DFT results

Formula, Space group, measured, Theory, Volume [Å^3/atom]
Y2C electride, R-3m, volume 22.71 Å³/atom (diffraction), B3LYP, 23
pyrite-type ZnS2, -, -, r2SCAN, 18
calomel (HgCl), -, volume 27.35 Å³/atom (diffraction), PBEsol, 27
cubic Laves phase Co2Zr, -, volume 13.89 Å³/atom (diffraction), revPBE, 14
orthorhombic potassium vanadium oxide (KVO3), Pbcm, volume 15.87 Å³/atom (diffraction), revPBE+D3, 16
D022 Al3Nb, I4/mmm, -, B3LYP, 16
orthorhombic HgSO4, Pmn2_1, volume 12.65 Å³/atom (diffraction), vdW-DF-cx, 13
tetragonal Hf-Au compound Hf2Au, I4/mmm, volume 20.19 Å³/atom (diffraction), HSE06, 20
monoclinic niobium selenide (NbSe3), P2_1/m, volume 21.24 Å³/atom (diffraction), r2SCAN+rVV10, 22
Mo, -, volume 15.58 Å³/atom (diffraction), r2SCAN+rVV10, 16
tetragonal iron germanide (Fe2Ge3), P-4c2, -, r2SCAN+rVV10, 14
orthorhombic indium selenide (In4Se3), Pnnm, -, HSE06+D3, 26
half-Heusler SnPdHf, F-43m, volume 20.83 Å³/atom (diffraction), BEEF-vdW, 22
cubic copper aluminum oxide (CuAl2O4), Fd-3m, volume 9.40 Å³/atom (diffraction), SCAN, 9
orthorhombic CuLa3O2S3, Pnma, volume 19.20 Å³/atom (diffraction), PBE+D3, 19
rhombohedral CsIO3, R3m, "volume 20.37 Å³/atom (296 K, diffraction)", vdW-DF3-opt2, 20
rhombohedral V2O3, -, volume 9.88 Å³/atom (diffraction), B3LYP, 10
FeNdO3 perovskite, -, "volume 11.82 Å³/atom (293 K, diffraction)", vdW-DF-cx, 12
Mn2Ti Laves phase, -, volume 13.38 Å³/atom (diffraction), vdW-DF3-opt2, 12
chalcopyrite GaLiTe2, I-42d, -, revPBE+D3, 28
perovskite YTiO3, Pnma, "volume 11.47 Å³/atom (127 K, diffraction)", r2SCAN0, 11
cubic Laves phase Rh2Y, -, volume 17.56 Å³/atom (diffraction), HSEsol, 17
cubic zirconium boride (ZrB12), Fm-3m, "volume 7.81 Å³/atom (140 K, diffraction)", PBE+D3, 8
TaCl3, C2/m, TaCl3 (Fd-3m): volume 41.17 Å³/atom (diffraction), SCAN, 24
cubic barium boride (BaB6), Pm-3m, volume 11.11 Å³/atom (diffraction), PBE+D3, 11
1T-TiS2, -, volume 19.14 Å³/atom (diffraction), HSE06, 22
monoclinic Rb4GeP4S12, C2/c, "volume 27.35 Å³/atom (293 K, diffraction)", rVV10, 27
rutile MgF2, -, volume 10.73 Å³/atom (diffraction), "r2SCAN, at 300 K with vibrations", 11
aragonite CaCO3, Pnma, volume 11.35 Å³/atom (diffraction), r2SCANh, 11
Na2Ta4O11, R-3c, "volume 11.92 Å³/atom (293 K, diffraction)", r2SCANh, 12
tetragonal KO2, I4/mmm, volume 18.16 Å³/atom (diffraction), PBE0, 18
Cs2TlAgBr6, Fm-3m, -, PBE, 36